DFT results

r2SCAN+D4 gives a neutral Vac(Cu) center in cubic potassium trifluorocuprate(II) (supercell size: 40 atoms, reference: pure elements) a formation energy of 2.07 eV.

r2SCAN meta-GGA predicts that SrRhGa3(100) surface (I4mm, No. 107) (13.0 Å thick) (remark: doubtful: the cell's symmetry or starting geometry may have kept it from a lower structure) has a work function of 3.55 eV.

HSE06 hybrid DFT gives the (100) surface of Cu8P (I4/mmm) (7.6 Å film) a calculated band gap of 0.00 eV.

As measured, Ti2Ni (Fd-3m) has a formation enthalpy of -75.9 kJ/mol (solution calorimetry in liquid Al). r2SCAN+rVV10 gives Ti2Ni (Fd-3m) a formation energy of -0.29 eV per atom.